First-principles data

Within PBEsol, a (010)-oriented AgAuPt2 surface (C2/m, no. 12) (slab thickness = 5.6 Å) is found to have a work function of 5.11 eV.
Within HSE06@PBE, a (11-20)-oriented cesium hexafluoroantimonate surface (R-3, no. 148) (slab thickness = 7.6 Å) is found to have a theoretical direct gap E_g,dir of 8.036 eV.
face-centered cubic titanium was studied in PBE, where its N(E) within ~0.4 eV of E_F equals 1.620 states/eV per atom.
a (010)-oriented NbV surface (Cmmm, no. 65) (slab thickness = 18.6 Å) was studied in PW91 (remark: doubtful: it includes the strain energy of another functional's geometry), where its γ_surf equals 2.04 J/m2.
Within revPBE, a (11-20)-oriented Al2GaP3 surface (P3m1, no. 156) (slab thickness = 5.8 Å) is found to have an E_vac − E_CBM of 4.96 eV.
Within PBE, HfO8Ti2Zr (Imm2, no. 44) is found to have a lattice parameter a of 6.737 Å, a unit cell dimension b of 6.752 Å and a c of 6.218 Å.
Experimentally, CdSe (wurtzite, P63mc) has an electron affinity of 4.95 eV (300 K). Within HSE06@PBE, a (110)-oriented sphalerite-type cadmium selenide surface (slab thickness = 8.6 Å) is found to have an E_vac − E_CBM of 4.10 eV.
Within MACE-MPA-0 (machine-learned potential), CoIrSi2 (P21, no. 4) (remark: without LO-TO splitting) is found to have a highest Γ-point phonon frequency of 409 cm⁻¹.
Within PBE, a (001) surface slab of sodium chloride (≈14 Å thick, Na → Li substitution at the outermost Na sites) is found to have an ionization potential of 7.16 eV.
A Br-on-Te substitution (next to 6 Ge) in AuGe2SbTe5 (P3m1, no. 156) (substituted fraction x = 1/20) was studied in r2SCAN (remark: doubtful: it includes the strain energy of another functional's geometry), where its substitution energy equals -0.98 eV.
a (010)-oriented marcasite iron ditelluride surface (Pnnm, no. 58) (slab thickness = 9.4 Å) was studied in SevenNet-0 (machine-learned potential), where its γ_surf equals 0.57 J/m2.
A nanosheet of ordered InTe0.5Se0.5 (R3m, no. 160) (3-layer-thick film) was studied in HSE06, where its theoretical direct gap E_g,dir equals 1.169 eV.
Experimentally, K2S (Fm-3m) has a volume of 33.65 Å³/atom (diffraction). antifluorite potassium sulfide was studied in PBE, where its V/N equals 34.7 Å3/atom.
Al6TiW (C2/m, no. 12) was studied in r2SCAN, where its lattice parameter a equals 9.205 Å, its unit cell dimension b equals 3.777 Å and its c equals 7.628 Å.
The (100) surface of Bi2O2S (I4/mmm) (7.6 Å film) was studied in HSE06@PBE, where its theoretical E_g equals 2.44 eV.
Within LDA, FeLi2MnO8V2 (C2/m, no. 12) (remark: doubtful: it includes the strain energy of another functional's geometry) is found to have a mixing energy relative to LiMnVO4 and LiFeVO4 in the Cmcm structure of 7.620 meV per atom.
Within PBE, a neutral Ge vacancy in Ge (P-3m1) (under +1.5% of biaxial strain in the (0001) plane, 36-atom cell) is found to have a cell spin magnetic moment of 0.000 μ_B and a largest local spin magnetic moment μ_spin of 0.000 μ_B.
Neutral interstitial H in rutile-type silica (silicon-rich, 48 atoms/cell) was studied in PBEsol (remark: doubtful: it includes the strain energy of another functional's geometry), where its energy of formation equals 4.86 eV.
a (100)-oriented Ga2InP3 surface (I-4m2, no. 119) (slab thickness = 3.9 Å) was studied in PBEsol, where its E_vac − E_CBM equals 3.76 eV.
Within PBE, Ge2N4Sn (I-42d, no. 122) (remark: doubtful) is found to have a hole effective mass (harmonic mean over directions) of 2.132 m₀.
The (11-20) surface of CdZnS2 (R3m) (6.0 Å film) was studied in PBE+D3(BJ), where its ionization potential equals 5.96 eV.
Within PBEsol, ordered CdTe0.5Se0.5 (P4/mmm, no. 123) is found to have a mixing energy relative to CdTe and CdSe in the Fm-3m structure of 34.23 meV per atom.
Within PET-MAD-S 1.6 (machine-learned potential), TiTa2Si6 (C222) is found to have a lowest optical phonon frequency at Γ (imaginary shown as negative) of 128.2 cm⁻¹.
Within PBE, Cu3AgSO (R3m) is found to have a hole effective mass (harmonic mean over directions) of 0.671 m₀, a Voigt–Reuss–Hill shear modulus of 8.45 GPa, a Young's modulus (Voigt–Reuss–Hill average) of 24.04 GPa, a Γ-point frequency of the computational cell's topmost phonon branch of 531.7 cm⁻¹, a polycrystalline Poisson's ratio ν (Hill average) of 0.423 and a polycrystalline longitudinal elastic wave velocity v_l of 3.361 km s⁻¹.